DFT results

C10H10Cl2HgN6O2 (P-1), at p = 4.5 GPa; rVV10; V/N 9 Å3/atom; vs experimental value: C10H10Cl2HgN6O2 (P-1) at ambient pressure: volume = 11.54 Å³/atom (298 K, diffraction)
Pt4ScLa3 (P4/mmm); HSE (remark: doubtful); D(E) averaged from about 0.2 eV below to about 0.2 eV above E_F 0.556 states/eV per atom
Zr2Ta3Cr (R-3m), on the lattice of Zr2V3Cr; r²SCAN; mean nearest-neighbour distance 2.621 Å; mean bond length between the Ta site and its 12 nearest neighbours 2.803 Å
ordered Cd0.25Mg0.75Se (Pmm2); GGA-PBEsol; median of the optical transition energies 5.540 eV
PtGeNiSi3 (Pm); r²SCAN; V/N 15 Å3/atom
BaNb2O6 (Pmma), +1.6% biaxial strain in the (010) plane, other dimensions held; TPSSh; calculated band gap 2.7 eV; vs experimental value: unstrained BaNb2O6 (C2221): band gap = 3.84 eV (powder, diffuse reflectance)
ordered Ga0.25Sc0.75N (C2/m); GGA-PBEsol; average electron effective mass 0.31 mₑ
MgZn3Po4 (P-43m); BEEF-vdW (remark: without LO-TO splitting); highest Γ-point phonon frequency 228 cm⁻¹
Tl2Te5 (C2/m); GGA-PBEsol; D(E) averaged from about 0.2 eV below to about 0.2 eV above E_F 0.362 states/eV per atom
LaSeO (Cmce), with the lattice vectors of LaSO; TASK; E_onset (α = 10 μm⁻¹) 2.777 eV; reflectance at 589 nm 21.61 %; n(589 nm) 2.737; imaginary refractive index (589 nm) 0.010; n(193 nm) 2.231; imaginary refractive index (193 nm) 0.787
Ni7Si (Fm-3m), +2.4% uniaxial strain along [111]; SOGGA; calculated band gap 0.0 eV
ZnRu4Ni2Hf (Amm2), (001) biaxial strain, ε = -1.5%; HSEsol; D(E) averaged from about 0.2 eV below to about 0.2 eV above E_F 0.625 states/eV per atom; strain-induced change in total energy 6.168 meV per atom; average of the two in-plane principal stresses (tension taken as positive) -5.251 GPa
NiAg4 (Immm), on the lattice of AuAg4; HSE12; calculated band gap 0.0 eV
BiGaKH (P3m1); PET-OMat-S (machine-learned potential); V/N 27 Å3/atom
ordered InSe0.5S0.5 (P-6m2), (0001) biaxial strain, ε = -1%; B3LYP; calculated band gap 1.8 eV
AlGa2As3 (Cm); GGA-PBEsol; formation energy from the elements -0.3 eV atom⁻¹